DFT results

[DFT (r2SCAN)] 4H-SiC, at 10 GPa: computed smallest direct gap = 3.818 eV [expt.: SiC (cubic, F-43m) at ambient pressure: smallest direct gap = 6.0 eV (300 K)]
[rev-vdW-DF2] AsTe (Fm-3m), +0.5% biaxial strain in the (001) plane: density of states within about 0.2 eV of the Fermi level = 0.578 states/eV per atom, mean Fermi velocity = 14.30 10⁵ m/s, energy relative to the unstrained cell = 0.655 meV/atom, mean in-plane stress, positive in tension = 0.757 GPa
[r2SCAN+rVV10] hexagonal PdCo (P-6m2): density of states within about 0.2 eV of the Fermi level = 0.920 states/eV per atom, mean Fermi velocity = 3.694 10⁵ m/s, spin polarisation near the Fermi level = -72.78 %, largest spin moment on one atom = 2.111 μB [expt.: PdCo (alloy, Fm-3m): ordered moment = 2 μB (for Co, neutron diffuse scattering)]
[hybrid DFT (HSE06)] GaTe, sheet: electron affinity = 3.38 eV
[HSE06@PBE] double perovskite Cs2AgInF6 (Fm-3m), -1.5% uniaxial strain along [001]: computed band gap = 3.98 eV
[PET-OMat-S (machine-learned potential)] RuNiAl2 (P4/mmm), -1% uniaxial strain along [100]: lowest optical phonon at the zone centre (negative if imaginary) = 162.3 cm⁻¹
[DFT (r2SCAN)] tetragonal In3Au (I4/mmm): density of states within about 0.2 eV of the Fermi level = 0.440 states/eV per atom, mean Fermi velocity = 12.99 10⁵ m/s
[DFT (PBEsol)] orthorhombic CoK2Se2 (Ibam), spins alternating (110) planes: density of states within about 0.4 eV of the Fermi level = 0.628 states/eV per atom, largest spin moment on one atom = 2.123 μB, energy relative to the ferromagnetic start = -6.93 meV per Co atom
[revPBE] rhombohedral AlIn4N3As2 (R3m) (remark: doubtful): density of states within about 0.2 eV of the Fermi level = 0.165 states/eV per atom
[DFT (PBEsol)] trigonal Sn3Si5C4 (P3m1): formation energy = 0.51 eV/atom
[MACE-MPA-0 (machine-learned potential)] cubic InB3N4 (P-43m) (remark: without LO-TO splitting): highest zone-center phonon = 1005 cm-1
[GLLB-SC] zinc-blende ZnSe (F-43m), -1.2% uniaxial strain along [110]: electron effective mass = 0.12 m_e [expt.: unstrained ZnSe (zincblende, F-43m): electron mass = 0.145 m_e (300 K)]
[DFT (r2SCAN)] tetragonal NaCsHI (P4mm) (remark: without LO-TO splitting): highest zone-center phonon = 774 cm-1
[DFT (PBEsol)] monoclinic VTi2CrC4 (C2/m): volume = 9.1 Å³/atom
[DFT (PBE)] monoclinic Sn3Si5Ge8 (Cm), Cm order with 46% unlike pairs: energy relative to the Cm order with 50% unlike pairs = 15.61 meV/atom
[DFT-LDA] tetragonal Ag4Na4Se2TeS (I4mm): lattice constant a = 5.898 Å, lattice constant c = 14.19 Å, density = 5.660 g/cm³, mean distance to the nearest neighbour = 2.768 Å, shortest distance from Ag to its first shell of neighbours = 2.648 Å, longest distance from Ag to its first shell of neighbours = 3.272 Å